Computed values

* ScTl$_2$BiS$_4$ (scandium thallium bismuth sulfide) (space group P2/m), S-site Se (Se$_{\mathrm{S}}$) (6-fold site), 1 of 16 replaced: GW (G0W0 from r2SCAN) calculated width of the largest electronic gap close to E$_F$ 1.089 eV, calculated occupied-unoccupied gap 1.089 eV
* TaNb$_2$Si$_2$ (tantalum niobium silicide) (space group P4/mbm), (1 0 0)-oriented surface, 13.4 Å thick film: optB88-vdW (remark: doubtful: it includes the strain energy of another functional's geometry) specific surface energy 2.53 J/m²
* Fe-Pd-Ni compound Fe$_2$PdNi$_5$ (space group Pbam): PBEsol formation energy per atom -0.06 eV atom⁻¹
* Fe-Co-Pd compound FeCo$_3$Pd$_2$ (space group P3m1), (11-20)-oriented surface, 3.9 Å thick film: HSE06 (remark: doubtful: it includes the strain energy of another functional's geometry) specific surface energy 1.62 J/m²
* ScPdGa4 (space group P21/m), Si substituting for Ga (5-fold site), 1 in 16: r2SCAN+SOC electronic density of states near the Fermi level (within about 0.4 eV) 0.281 states/eV per atom
* MgSbSe$_2$Br(1 0 0) slab (space group C2/m), 13.0 Å thick film: HISS+SOC calculated lowest direct band-gap energy E$_{dir}$ 1.913 eV
* V4AuAsN2 (space group P-6m2), (11-20) surface, 7.5 Å film: r2SCAN specific surface energy 1.76 J/m²
* PtTe2 (space group P63mc), sheet, 4 layers: HSE06+D3(BJ) calculated bandgap 0.00 eV [measured: PtTe2 (layered 1T, P-3m1): band gap 0.5 eV (monolayer, scanning tunneling spectroscopy)]
* Mg$_2$HgZnTe$_4$ (magnesium mercury zinc telluride) (space group P-4m2), Zn-site Cd (Cd$_{\mathrm{Zn}}$), 1 of 4 replaced: HSE06 calculated width of the largest electronic gap close to E$_F$ 1.794 eV, calculated occupied-unoccupied gap 1.794 eV
* Zr-Nb-Bi compound Zr$_3$NbBi, thin film exposing the (001) face, with a thickness of about 11 Å, orientation given in the ordered crystal's own axes: rMS-RPBEl calculated bandgap 0.00 eV
* CsRbF$_4$ (cesium rubidium fluoride) (space group Cmmm): r2SCAN calculated bandgap 0.00 eV
* GaAl$_3$N$_2$As$_2$ (space group Pm): r2SCAN length of lattice vector a 5.752 Å, b lattice parameter 3.564 Å, lattice parameter c 6.165 Å